Computed values

r2SCAN gives CaLa2Zn (space group P4/mmm) (+1.6% biaxial strain in the (100) plane) a lattice constant c of 9.239 Å, a density of 4.589 g/cm³, a mean distance to the nearest neighbour of 3.358 Å, a shortest distance from Zn to its first shell of neighbours of 3.204 Å, a longest distance from Zn to its first shell of neighbours of 3.204 Å and a strain normal to the (100) plane of -1.210 %.
HSE06 predicts that BeCd3TeS3 (space group R3m) (remark: doubtful: two programs disagree under PBEsol) has a lattice constant c of 10.23 Å.
r²SCAN+D3(BJ) gives H2AsPZrO6 (space group P3) (remark: doubtful) a lattice constant c of 5.574 Å.
r2SCAN predicts that Mg2AgInSe4 (space group I-42m) (+0.75% biaxial strain in the (100) plane) has a lattice constant c of 11.86 Å, a density of 4.469 g/cm³, a mean distance to the nearest neighbour of 2.594 Å, a shortest distance from Ag to its first shell of neighbours of 2.669 Å, a longest distance from Ag to its first shell of neighbours of 2.669 Å and a strain normal to the (100) plane of -1.065 %.
In the lab, unstrained MgCN2 (R-3m) shows a = 3.273, c = 14.128 Å (powder X-ray diffraction). r2SCAN predicts that MgCN2 (space group R-3m) (+2% biaxial strain in the (11-20) plane) has a lattice constant c of 14.41 Å, a density of 2.405 g/cm³, a mean distance to the nearest neighbour of 1.474 Å, a shortest distance from Mg to its first shell of neighbours of 2.207 Å, a longest distance from Mg to its first shell of neighbours of 2.250 Å and a strain normal to the (11-20) plane of -1.224 %.
In the lab, SnC2O4 (C2/c) shows a = 10.35, b = 5.49, c = 8.21 Å (powder X-ray diffraction, on the paper's own axes). r²SCAN+rVV10 gives SnC2O4 (space group C2/c) (remark: doubtful) a lattice constant c of 8.163 Å.
r2SCAN gives In4GeS3 (space group I4/mmm) (-1% uniaxial strain along [100]) a lattice constant c of 11.23 Å, a density of 5.916 g/cm³, a mean distance to the nearest neighbour of 2.780 Å, a shortest distance from Ge to its first shell of neighbours of 2.775 Å, a longest distance from Ge to its first shell of neighbours of 2.821 Å and a mean transverse strain of 0.297 %.
r2SCAN gives Hf3NbNi2 (space group Fmm2) (remark: doubtful: two programs disagree under PBEsol) a lattice constant c of 8.704 Å.
In the lab, unstrained C (graphite β, rhombohedral, R-3m) shows a = 2.461, c = 10.061 Å (hexagonal axes). In the lab, unstrained C (phase not stated) shows a density of 3.52 g/cm³ (single crystal, 298 K, listed as crystal). r²SCAN+rVV10 predicts that rhombohedral graphite (C) (space group R-3m) (+1% uniaxial strain along [11-20]) has a lattice constant c of 10.04 Å, a density of 2.265 g/cm³, a mean distance to the nearest neighbour of 1.418 Å, a shortest distance from C to its first shell of neighbours of 1.418 Å, a longest distance from C to its first shell of neighbours of 1.427 Å and a mean transverse strain of -0.038 %.
In experiments on unstrained AgGaO2 (3-layer polytype, R-3m), a = 2.989, c = 18.534 Å (powder). PBEsol predicts that alpha-AgGaO2 (+1.5% uniaxial strain along [1-100]) has a lattice constant c of 18.52 Å, a density of 7.226 g/cm³, a mean distance to the nearest neighbour of 2.017 Å, a shortest distance from Ga to its first shell of neighbours of 1.995 Å, a longest distance from Ga to its first shell of neighbours of 2.017 Å and a mean transverse strain of -0.330 %.
r2SCAN gives Ru3Zn (space group P-6m2) (-1% biaxial strain in the (10-10) plane) a lattice constant c of 8.432 Å, a density of 11.43 g/cm³, a mean distance to the nearest neighbour of 2.602 Å, a shortest distance from Zn to its first shell of neighbours of 2.666 Å, a longest distance from Zn to its first shell of neighbours of 2.720 Å and a strain normal to the (10-10) plane of 0.616 %.
r2SCAN gives Cs2WO2S2 (space group C2/c) (-1.5% biaxial strain in the (001) plane) (remark: doubtful: two programs disagree under PBEsol) a lattice constant c of 10.15 Å.
Measurements on unstrained SnO2 (cassiterite, P42/mnm) find a density of 7 g/cm³ (synthetic). Measurements on unstrained SnO2 (rutile, P42/mnm) find a = 4.738, c = 3.188 Å (299 K, X-ray diffraction). r2SCAN predicts that rutile SnO2 (space group P42/mnm) (-0.75% biaxial strain in the (100) plane) has a lattice constant c of 3.184 Å, a density of 6.907 g/cm³, a mean distance to the nearest neighbour of 2.062 Å, a shortest distance from O to its first shell of neighbours of 2.062 Å, a longest distance from O to its first shell of neighbours of 2.063 Å and a strain normal to the (100) plane of 0.957 %.
rev-vdW-DF2 gives AsTeBr (space group P63mc) (remark: doubtful) a lattice constant c of 12.77 Å.
In the lab, unstrained BaPbO3 (perovskite type) shows a density of 8.352 g/cm³ (X-ray cell volume). r2SCAN predicts that tetragonal perovskite BaPbO3 (-2% biaxial strain in the (100) plane) has a lattice constant c of 8.533 Å, a density of 8.464 g/cm³, a mean distance to the nearest neighbour of 2.261 Å, a shortest distance from Ba to its first shell of neighbours of 2.753 Å, a longest distance from Ba to its first shell of neighbours of 3.061 Å and a strain normal to the (100) plane of 1.757 %.
PBEsol gives SrSb2SnO6 (space group R3) (remark: doubtful) a lattice constant c of 16.24 Å.
r2SCAN predicts that LuLaC2 (space group R-3m) (remark: doubtful) has a lattice constant c of 17.89 Å.
As measured, unstrained PbO2 (β, P42/mnm) has a density of 9.375 g/cm³ (single crystal). HSE06 predicts that PbO2 (space group I4/m) (-1.5% uniaxial strain along [110]) has a lattice constant c of 3.354 Å, a density of 7.652 g/cm³, a mean distance to the nearest neighbour of 2.150 Å, a shortest distance from Pb to its first shell of neighbours of 2.141 Å, a longest distance from Pb to its first shell of neighbours of 2.206 Å and a mean transverse strain of 0.474 %.
r2SCAN gives LiClF2 (space group R-3m) (remark: doubtful: two programs disagree under PBEsol) a lattice constant c of 16.89 Å.
r2SCAN gives Sb4AlNAs4 (space group I-4) (+0.5% uniaxial strain along [110]) a lattice constant c of 7.264 Å, a density of 5.498 g/cm³, a mean distance to the nearest neighbour of 2.349 Å, a shortest distance from As to its first shell of neighbours of 2.453 Å, a longest distance from As to its first shell of neighbours of 2.685 Å and a mean transverse strain of -0.133 %.
r2SCAN predicts that InGaN2 (space group P-4m2) (+2% biaxial strain in the (100) plane) has a lattice constant c of 4.894 Å, a density of 6.398 g/cm³, a mean distance to the nearest neighbour of 2.035 Å, a shortest distance from In to its first shell of neighbours of 2.160 Å, a longest distance from In to its first shell of neighbours of 2.170 Å and a strain normal to the (100) plane of -1.223 %.
r2SCAN predicts that Mg2SSe (space group P-4m2) (+0.5% biaxial strain in the (100) plane) has a lattice constant c of 5.816 Å, a density of 2.710 g/cm³, a mean distance to the nearest neighbour of 2.492 Å, a shortest distance from S to its first shell of neighbours of 2.469 Å, a longest distance from S to its first shell of neighbours of 2.474 Å and a strain normal to the (100) plane of -0.432 %.
PBEsol predicts that Ba3P2 (space group P-3m1) (remark: doubtful) has a lattice constant c of 6.726 Å.
r2SCAN gives Ir2CuZn (space group P4mm) (+1.5% uniaxial strain along [100]) a lattice constant c of 7.153 Å, a density of 15.83 g/cm³, a mean distance to the nearest neighbour of 2.612 Å, a shortest distance from Cu to its first shell of neighbours of 2.572 Å, a longest distance from Cu to its first shell of neighbours of 2.761 Å and a mean transverse strain of -0.633 %.